Simulation summary

* EuZnIO$_6$ in P312, trigonal: r2SCAN volume per atom 12.9 Å^3/atom
* C15 Laves phase BaPd$_2$: r2SCAN volume per atom 21.4 Å^3/atom
* RuMo$_2$Se$_4$ in P$\bar{1}$, triclinic: r2SCAN volume per atom 21.8 Å^3/atom
* LiLuSe$_2$ in R$\bar{3}$m, rhombohedral: r2SCAN volume per atom 22.2 Å^3/atom
* CsMnBr3 in P63/mmc: r2SCAN+rVV10 volume per atom 31.6 Å^3/atom [experiment: volume = 32.76 Å³/atom (diffraction)]
* ZrRuAs in P-62m: r2SCAN+rVV10 volume per atom 16.3 Å^3/atom
* Na$_2$Au$_3$In in Pmna, orthorhombic: r2SCAN volume per atom 21.2 Å^3/atom
* ScZrCuZn in P4/nmm, tetragonal: PBEsol volume per atom 17.3 Å^3/atom
* Li3Mn2Cu2P3 in I4mm: r2SCAN volume per atom 14.1 Å^3/atom
* ThIn in I4$_1$/amd, tetragonal, no spin: r2SCAN volume per atom 30.4 Å^3/atom [experiment: ThIn (Pbcm): volume = 29.22 Å³/atom (diffraction)]
* A-site-ordered perovskite GdCu$_3$Fe$_4$O$_{12}$: r2SCAN+U volume per atom 10.1 Å^3/atom [experiment: volume = 10.01 Å³/atom (100 K, diffraction)]
* Mn$_2$TiTcO$_6$ in P$\bar{1}$, triclinic: r2SCAN+U volume per atom 11.1 Å^3/atom
* NiCo2O4 in P21/m: r2SCAN+U volume per atom 10.3 Å^3/atom
* Ba$_3$Cu$_2$Cd$_4$Ge$_6$ in I4/mmm, tetragonal: r2SCAN volume per atom 23.3 Å^3/atom
* Mn$_3$Ni$_6$Ge$_4$ in P6/mmm, hexagonal: r2SCAN volume per atom 13.2 Å^3/atom
* KAg$_2$PS$_4$ in I$\bar{4}$2m, tetragonal: r2SCAN+rVV10 volume per atom 22.1 Å^3/atom [experiment: volume = 22.56 Å³/atom (diffraction)]
* RbAlSiS$_4$ in I$\bar{4}$, tetragonal: r2SCAN+rVV10 volume per atom 26.0 Å^3/atom
* NbCoGa$_8$ in Pm$\bar{3}$m, cubic: r2SCAN volume per atom 18.7 Å^3/atom
* B$_7$O$_9$F$_3$ in R3, rhombohedral: PBE volume per atom 26.5 Å^3/atom
* NiRh$_2$Al$_3$ in P4/mmm, tetragonal: r2SCAN volume per atom 12.8 Å^3/atom
* KKrTeF$_7$ in Cmcm, orthorhombic: r2SCAN volume per atom 20.4 Å^3/atom
* ZrNi$_4$Zn in F$\bar{4}$3m, cubic: r2SCAN volume per atom 12.6 Å^3/atom
* ScNiBe in Cmcm, orthorhombic: r2SCAN volume per atom 12.9 Å^3/atom
* Zr2AuAl3 in P63/mmc: r2SCAN volume per atom 17.6 Å^3/atom